orthorhombic manganese disulphide (space group Pnnm)
functional: r²SCAN
volume: 18.8 Å^3/atom
expt.: MnS2 (Pa-3): volume 18.76 Å³/atom (diffraction)

monoclinic RbSnF<sub>3</sub> (space group P2<sub>1</sub>/m)
functional: r²SCAN
volume: 21.7 Å^3/atom
expt.: RbSnF3 (P21/c): volume 20.64 Å³/atom (296 K, diffraction)

trigonal Zr(SO<sub>4</sub>)(SeO<sub>3</sub>) (space group P3)
functional: PBEsol
volume: 16.4 Å^3/atom

GeTeSe (space group I212121)
functional: r2SCAN+rVV10
volume: 30.8 Å^3/atom

SrBr2 (space group P-3m1)
functional: r²SCAN
volume: 38.9 Å^3/atom
expt.: SrBr2 (P4/n): volume 32.22 Å³/atom (diffraction)

trigonal InSb<sub>2</sub>Se<sub>4</sub>Br (space group P3m1)
functional: r2SCAN+rVV10
volume: 27.7 Å^3/atom
expt.: InSb2Se4Br (C2/m): volume 27.35 Å³/atom (293 K, diffraction)

half-Heusler ZrCoSb
functional: r²SCAN
volume: 18.6 Å^3/atom

rhombohedral lithium cobaltate (space group R3m), non-spin-polarized
functional: r2SCAN+U
volume: 8.4 Å^3/atom
expt.: LiCoO2 (R-3m): volume 8.06 Å³/atom (diffraction)